According to vdW-DF-cx, NbTaNaSe<sub>4</sub> [#156] has a cell volume per atom of 22 A^3/atom.
According to r²SCAN+rVV10, AgPtBr5 [P-1] has a cell volume per atom of 27 A^3/atom.
According to r²SCAN0, Al<sub>2</sub>Ba<sub>3</sub>O<sub>5</sub>Br<sub>2</sub> [#139] has a cell volume per atom of 18 A^3/atom.
At the r²SCANh level, TaLaRa<sub>2</sub>O<sub>6</sub> [#12] shows a cell volume per atom of 17 A^3/atom.
At the r²SCAN+rVV10 level, rock-salt cesium chloride shows a cell volume per atom of 41 A^3/atom. Measurements on it find a volume of 43.24 Å³/atom (diffraction).
According to r²SCAN+U, MnO (manganese(II) oxide) [#59] has a cell volume per atom of 14 A^3/atom. Experiment gives MnO (Fm-3m) a volume of 10.97 Å³/atom (diffraction).
At the r2SCAN level, TiSiO<sub>4</sub> (titanium orthosilicate) [#216] shows a cell volume per atom of 20 A^3/atom.
According to PBEsol, RhLaAsO [#129] has a cell volume per atom of 18 A^3/atom.